Rb<sub>2</sub>K<sub>2</sub>BeP<sub>2</sub> (R3m) by PBEsol (remark: doubtful) => mean electronic dielectric constant ε<sub>∞</sub> 4.484, direction-averaged n(0) 2.118
SrZn<sub>2</sub>P<sub>2</sub> (P-3m1), under 3 GPa pressure by PBEsol+D3(BJ) => CBM effective mass 0.32 m_0
RbAlCl<sub>6</sub> (P1) by PBEsol (remark: doubtful) => CBM effective mass 3.45 m_0
cubic potassium zinc trifluoride by r²SCAN => κ<sub>l</sub>,avg (300 K) 3.317 W/(m K), directionally averaged lattice thermal conductivity at 300 K without isotope scattering 3.328 W/(m K); vs observed: thermal conductivity 5.5 W/(m K) (295 K)
SrCuN (P42/mmc) by HLE17 => CBM effective mass 0.33 m_0
cadmium diarsenide (CdAs<sub>2</sub>) (I4<sub>1</sub>22), under 3 GPa pressure by AM05 => computed VBM–CBM gap 0.43 eV; vs observed: CdAs2 (I4122) at ambient pressure: band gap 1.0 eV (approximate value, crystalline)
V<sub>6</sub>AgNi (Pm-3) by r²SCAN => crystallographic density D<sub>x</sub> 7.356 g/cc, average distance from each atom to its closest neighbor 2.368 Å, lattice constant a 4.741 Å, mean Ag-site bond distance (CN = 12) 2.673 Å
ZnGa2SeSTe2 (P1), ε_biax = -2% in the (100) plane by r²SCAN => average volume per atom 26.0 Å^3/atom